{"compound": "RhHg2", "space_group": "P4/mmm", "method": "rev-vdW-DF2", "volume per atom [Å³ per atom]": 21.4, "experiment": "volume = 20.70 Å³/atom (diffraction)"}
{"compound": "RuTeS", "space_group": "Pmn21", "method": "r²SCAN+rVV10", "volume per atom [Å³ per atom]": 19.0}
{"compound": "YHfAu6", "space_group": "P21/m", "system": "(120) surface", "method": "r²SCAN", "electron work function [eV]": 4.28}
{"compound": "tantalum", "space_group": "P6/mmm", "method": "r²SCAN", "ρ [g/cm³]": 16.11, "signed distance to the hull of all other phases (positive above) [meV/atom]": 123, "cohesion energy [eV/atom]": 7.84, "density of states at the Fermi energy [per eV per atom]": 0.84, "experiment": "Ta (Im-3m): density = 16.6 g/cm³ (at STP); Ta (bcc, Im-3m): cohesive energy = 8.1 eV per atom"}
{"compound": "TiPdSi(101)", "space_group": "Pnma", "method": "r²SCAN", "electron work function [eV]": 4.04}
{"compound": "TlGeCl3", "space_group": "P21/m", "method": "r²SCAN+rVV10", "formation energy [eV/atom]": -1.10}
{"compound": "Ni2GaSi", "space_group": "P21/m", "method": "PBEsol", "net spin moment [μ_B/atom]": 0.00}
{"compound": "Ti5Te8", "space_group": "R3", "method": "PBEsol", "formation energy [eV/atom]": -0.73}
{"compound": "Sr7Pt8GaOF47", "space_group": "P1", "method": "r²SCAN0", "computed smallest direct gap [eV]": 4.56, "ρ [g/cm³]": 5.53, "signed distance to the hull of all other phases (positive above) [meV/atom]": 55}
{"compound": "LiCu2TaSe4", "space_group": "P-42m", "method": "HSE06", "computed smallest direct gap [eV]": 2.83}
{"compound": "Gd15TiSi8O40", "space_group": "P1", "method": "r²SCAN", "elastic shear modulus [GPa]": 56, "Young's modulus E [GPa]": 147}
{"compound": "Ca16Y31AlO64", "space_group": "R-3m", "method": "r²SCAN", "net spin moment [μ_B/atom]": 0.00}
{"compound": "Sr10Mg21Ge15", "space_group": "I4/m", "method": "LDA", "net spin moment [μ_B/atom]": 0.00}
{"compound": "MgAl28O42", "space_group": "R3", "method": "HSE06", "computed E_g [eV]": 3.12}
{"compound": "Sc2Ni12P7(12-31)", "space_group": "P-6", "method": "RPBE", "DFT (RPBE) adsorption energy for C* [eV]": 2.65, "DFT (RPBE) adsorption energy for O* [eV]": -0.46, "RPBE adsorption energy of C relative to that of O [eV]": 3.11}
{"compound": "molybdenum monoboride(410)", "space_group": "Pnma", "system": "slab: large", "method": "RPBE", "DFT (RPBE) adsorption energy for F* [eV]": -0.49}